{"compound": "FeBe₃", "space_group": "P6₃/mmc", "system": "ISPIN = 1", "method": "r2SCAN", "V/N [A^3/atom]": 8}
{"compound": "K2Pb2O3", "space_group": "I213", "method": "PBE", "V/N [A^3/atom]": 23, "measured": "volume = 21.31 Å³/atom (diffraction)"}
{"compound": "CaPtGe", "space_group": "P213", "method": "r2SCAN", "V/N [A^3/atom]": 22, "measured": "CaPtGe (Pnma): volume = 19.59 Å³/atom (diffraction)"}
{"compound": "MgHfRh₂", "space_group": "Fm3̄m", "method": "PBE", "V/N [A^3/atom]": 16}
{"compound": "LiGaO2", "space_group": "P41212", "method": "PBEsol", "V/N [A^3/atom]": 11, "measured": "LiGaO2 (Pna21): volume = 10.75 Å³/atom (diffraction)"}
{"compound": "CrSiN2", "space_group": "I-42d", "method": "r2SCAN+rVV10", "V/N [A^3/atom]": 10}
{"compound": "CrTiO4", "space_group": "I41md", "method": "r2SCAN+U", "V/N [A^3/atom]": 10}
{"compound": "ScCo₃B₂", "space_group": "P6/mmm", "method": "PBE", "V/N [A^3/atom]": 10, "measured": "volume = 10.23 Å³/atom (diffraction)"}